Calculated properties

Compound & Space group & Case & Theory & Remark & Highest zone-center phonon frequency [cm⁻¹] & experimental value \\
\hline
hexagonal-diamond Ge & P63/mmc & - & Tersoff (force field) & without LO-TO splitting & 330 & highest zone-centre phonon 299 cm⁻¹ (4-layer polytype, powder, Raman) \\
AuSbZr$_2$O$_6$ & P4/mmm & - & SevenNet-0 (machine-learned potential) & without LO-TO splitting & 701 & - \\
SnSi5Ge6 & Pm & - & GFN1-xTB (tight binding) & without LO-TO splitting & 344 & - \\
aluminium chloride & - & isolated sheet, -1% equibiaxial in-plane strain & PBEsol & without LO-TO splitting & 496 & - \\
W2GeSi3 & Cmmm & - & PET-OMAD-S (machine-learned potential) & without LO-TO splitting & 406 & - \\
MgZn$_3$O$_4$ & P-4m2 & - & rigid-ion Morse (force field) & without LO-TO splitting & 675 & - \\
Ge$_5$SeTe$_4$ & R3m & - & PET-OMAD-S (machine-learned potential) & without LO-TO splitting & 213 & - \\
Zn$_2$InVAs$_4$ & I-4 & - & PET-OMAD-S (machine-learned potential) & without LO-TO splitting & 327 & - \\
w-BN & P6$_3$mc & biaxial ε$_∥$ = +1.5%, (0001) plane & PBEsol & without LO-TO splitting & 1100 & unstrained BN (hexagonal, AA' stacking, P63/mmc): highest zone-centre phonon 1367 cm⁻¹ (infrared spectroscopy) \\
GaAlNAs & P3m1 & (0001) plane strained biaxially by +2%, remaining dimensions unchanged & SevenNet-0 (machine-learned potential) & without LO-TO splitting & 587 & - \\
wurtzite SiGe & P63mc & +3.6% biaxial strain in the (0001) plane & vdW-DF-cx & without LO-TO splitting & 380 & Si0.5Ge0.5 (diamond-type random alloy, Fd-3m): highest zone-centre phonon 490 cm⁻¹ (film, 300 K, Raman scattering) \\
ZrAlB$_4$ & Pmmm & biaxial ε$_∥$ = +1%, (001) plane & LDA & without LO-TO splitting & 958 & - \\